Simulation summary

DFT (PBEsol) gives Cu4Si (space group I4/m, No. 87) a volume of 11 Å³/atom.
DFT (PBEsol) gives Sr3SbBr3 (space group Pm-3m, No. 221) a bulk modulus of 29 GPa.
DFT (PBEsol) gives LaRh2Si2N (space group I4/mmm) an energy of formation of -1.2 eV/atom.
r²SCAN+rVV10+SOC gives ZrPtS3Te (space group P3m1, No. 156) (+0.5% biaxial strain in the (0001) plane) an energy relative to the unstrained cell of 0.540 meV/atom and a mean in-plane stress, positive in tension of 0.791 GPa.
PBEsol+D3(BJ) gives LiSr2AsO (space group P4/mmm, No. 123) an energy of formation of -1.9 eV/atom.
TPSS predicts that Y2GeS (space group R-3m, No. 166) has a density of states within about 0.4 eV of the Fermi level of 0.294 states/eV per atom.
AM05+SOC gives Al2In (space group Pmmn, No. 59) a density of states within about 0.2 eV of the Fermi level of 0.457 states/eV per atom.
DFT (r2SCAN) gives Na3Cu2AuC6 (space group C2/m, No. 12) a mean electron mass of 0.31 m_e.
DFT (PBEsol) predicts that Cu2ZnSnS3Se (space group P1, No. 1) (+2% uniaxial strain along [010]) has a lowest optical phonon at the zone centre (negative if imaginary) of 68.49 cm⁻¹.
As measured, MoO3 (orthorhombic alpha-MoO3, Pnma) has a smallest direct gap of 3.2 eV (nanostructure, diffuse reflectance spectroscopy). B1WC gives MoO3 (space group P63) (-1.2% biaxial strain in the (10-10) plane) a calculated smallest direct gap of 3.818 eV.
DFT (r2SCAN) gives WCu5 (space group R32) a volume of 12 Å³/atom.
DFT (PBEsol) gives Sn4Si3Ge (space group Cm) a Vickers hardness (empirical estimate) of 5.362 GPa, a longitudinal speed of sound in a polycrystal of 4.702 km/s, a transverse speed of sound in a polycrystal of 2.717 km/s and an elastic Debye temperature of 298.4 K.
AM05 gives RhCd2 (space group P4/mmm, No. 123) a density of states within about 0.4 eV of the Fermi level of 0.375 states/eV per atom and a highest zone-centre vibration of the computed cell of 244.3 cm⁻¹.
rVV10 predicts that Hg3As2I2 (space group C2/m, No. 12) (at 1 GPa) has a calculated band gap of 0.0 eV.
r²SCAN+D3(BJ)-ATM gives C2N2 (space group Pbca, No. 61) (at 2 GPa) a volume of 14 Å³/atom.
DFT (r2SCAN) gives NaCu3SSe (space group P3m1, No. 156) an energy of formation of -0.5 eV/atom.
r²SCAN+D3(BJ) predicts that MgAl2Se4 (space group I-42m, No. 121) (-1.5% biaxial strain in the (001) plane) has an energy relative to the unstrained cell of 3.170 meV/atom and a mean in-plane stress, positive in tension of -1.398 GPa.
PET-OMat-S+D3(BJ) (machine-learned potential) predicts that ScTi2TaO8 (space group I-4m2, No. 119) has a bulk modulus of 199 GPa.
PET-OMat-S (machine-learned potential) gives KCoTe2 (space group R3m, No. 160) (on the lattice of KCoSe2) (remark: without LO-TO splitting) a top optical phonon of 268 cm-1.
DFT (LDA) gives RbBrCl2 (space group P63/mmc, No. 194) a calculated band gap of 2.2 eV.
DFT (r2SCAN) gives Mg2LiCuV2O8 (space group Amm2, No. 38) a mean electronic relative permittivity of 4.428 and a long-wavelength refractive index (mean over directions) of 2.104.
EV93 predicts that HfMoSe2Te2 (space group P-6m2, No. 187) has a density of states within about 0.2 eV of the Fermi level of 0.377 states/eV per atom.
hybrid DFT (HSE06) predicts that SrCaAl2Si2O8F2 (space group C2) (-0.75% biaxial strain in the (010) plane) has a calculated band gap of 7.2 eV.
DFT (PBEsol) gives TiPdGe (space group P-62m, No. 189) (+0.5% uniaxial strain along [11-20]) a lowest optical phonon at the zone centre (negative if imaginary) of 85.83 cm⁻¹.